Within PBE+U, Na2Li3NiF8 (C2/m) is found to have a length of lattice vector a of 10.63 Å, a unit-cell parameter b of 6.136 Å, a length of lattice vector c of 6.300 Å and an angle between the a and c axes of the conventional cell of 123.9 deg.
Within DFT-PBE, CoOsSb4 (P2/m, no. 10) (ε_biax = +2% in the (001) plane) (remark: doubtful) is found to have a near-Fermi-level density of states (DOS, window half-width ≈ 0.2 eV) of 0.208 states/eV per atom.
NiZr (Pm-3m, no. 221) was studied in PET-MAD-S 1.6 (machine-learned potential), where its VRH shear modulus G equals 17.97 GPa, its isotropic Young's modulus in the Voigt–Reuss–Hill (VRH) scheme equals 51.37 GPa, its second-order elastic constant C11 equals 156.5 GPa, its second-order elastic constant C12 equals 103.6 GPa, its second-order elastic constant C44 equals 13.81 GPa and its isotropic Poisson ratio (VRH) equals 0.429.
As measured, CsMnCl3 (R-3m) has a = 7.29, c = 27.317 Å (CsMnCl3-I, rhombohedral, single crystal, X-ray diffraction) and a density of 3.48 g/cm³ (CsMnCl3 I (rhombohedral, 9-layer), immersion). CsMnCl3 (R-3m) was studied in DFT-PBEsol (remark: not the ground state), where its length of lattice vector a equals 7.203 Å, its length of lattice vector c equals 26.95 Å, its volumetric mass density equals 3.631 g/cm³, its average nearest-neighbor distance equals 2.718 Å, its min. Mn–1NN distance equals 2.493 Å and its distance from Mn to its farthest first-shell neighbor equals 2.520 Å.
WMo2C3 (P-6m2) (at 9 GPa) was studied in DFT-PBEsol, where its near-Fermi-level density of states (DOS, window half-width ≈ 0.2 eV) equals 0.186 states/eV per atom.
GaInN2 (P3m1, no. 156) (ε_biax = -1.5% in the (0001) plane) was studied in DFT-r2SCAN, where its min. optical phonon freq. at Γ (imag. as negative) equals 102.0 cm⁻¹.
Sn3CO8 (C2) was studied in DFT-PBE (remark: doubtful: it includes the strain energy of another functional's geometry), where its E_form equals -1.38 eV/atom.
Within DFT-PBE, a sheet of PbSnCl4 (+4% uniaxial strain along a shortest lattice vector, other dimensions held) is found to have a VBM depth below vacuum of 6.79 eV.
CSiSnZr (Pmn2_1, no. 31) was studied in DFT-r2SCAN, where its theoretical E_gap equals 0.00 eV.
Within PBE+D3(BJ), ScBi2SbTe6 (R3m) (+1.2% biaxial strain in the (0001) plane) is found to have a length of lattice vector c of 59.90 Å, a volumetric mass density of 6.949 g/cm³, an average nearest-neighbor distance of 3.020 Å, a min. Sb–1NN distance of 2.995 Å, a distance from Sb to its farthest first-shell neighbor of 3.188 Å and a (0001) out-of-plane strain of -1.162 %.
ZrSnTe (P4/nmm) (on the lattice of ZrGeTe) was studied in DFT (LDA), where its min. optical phonon freq. at Γ (imag. as negative) equals 98.32 cm⁻¹.
In the lab, Mg0.25Zn0.75O (alloy, wurtzite, P63mc) shows a band gap of 3.8 eV (film, 300 K, optical absorption). MgO4Zn3 (P3m1, no. 156) (ε_biax = -3% in the (0001) plane) was studied in HSE06@PBE, where its theoretical direct band gap equals 2.801 eV.
Si2GeN4 (P21/m) (+1% uniaxial strain along [010]) was studied in DFT-PBEsol, where its theoretical direct band gap equals 3.720 eV.
CoGaO5Sr2 (Fmmm, no. 69) was studied in PBE+U, where its max. atomic spin moment m_s equals 2.940 μB.
MoNbS8Ti2 (C2/m, no. 12) (biaxially strained by +1% in the (100) plane, cell otherwise fixed) was studied in DFT-PBEsol, where its near-Fermi-level density of states (DOS, window half-width ≈ 0.4 eV) equals 0.483 states/eV per atom, its strain energy E_s equals 1.147 meV/atom and its mean in-plane normal stress in the tension-positive convention equals 1.334 GPa.
tetragonal O3PbTi (P4mm, no. 99) was studied in GW (G0W0 from LDA), where its theoretical E_gap equals 3.51 eV.
Within BLYP, HITi (P6_3/mmc, no. 194) is found to have a near-Fermi-level density of states (DOS, window half-width ≈ 0.2 eV) of 1.068 states/eV per atom, a spin polarization near the Fermi level of 98.26 % and a max. atomic spin moment m_s of 1.581 μB.
Measurements on unstrained TiO2 (rutile, P42/mnm) find a band gap of 3.0 eV. rutile TiO2 (P42/mnm) (+1% biaxial strain in the (001) plane) was studied in DFT-r2SCAN, where its theoretical E_gap equals 2.23 eV.
CuLaS4Y (I4mm, no. 107) (pressurized to 5 GPa) was studied in DFT-PBEsol, where its V/N equals 18.8 A^3/atom.
Within MACE-MPA-0 (machine-learned potential), PbSrNb2O6 (P4/mmm) is found to have a B_0 of 172 GPa.
Within DFT-PBEsol, Al4As2PSb (Pm, no. 6) is found to have a polycrystalline longitudinal sound velocity of 5.755 km/s, a polycrystalline shear wave velocity of 3.221 km/s and a Debye temperature Θ_D from the average sound velocity of 371.3 K.
Co6Fe3GeSi2 (P-3m1, no. 164) was studied in DFT-PBEsol, where its near-Fermi-level density of states (DOS, window half-width ≈ 0.4 eV) equals 0.721 states/eV per atom, its spin polarization near the Fermi level equals -45.04 % and its max. atomic spin moment m_s equals 2.756 μB.
Within DFT-PBE, Hf2N4RuTi (Pmmm, no. 47) (pressurized to 2 GPa) is found to have a length of lattice vector a of 3.156 Å, a unit-cell parameter b of 4.434 Å, a length of lattice vector c of 6.155 Å, a volumetric mass density of 10.84 g/cm³, an average nearest-neighbor distance of 2.181 Å and a min. Hf–1NN distance of 2.181 Å.
Within DFT-PBE, KBiZr2O6 (Pmm2) (+1.2% uniaxial strain along [010]) is found to have a V/N of 14.9 A^3/atom.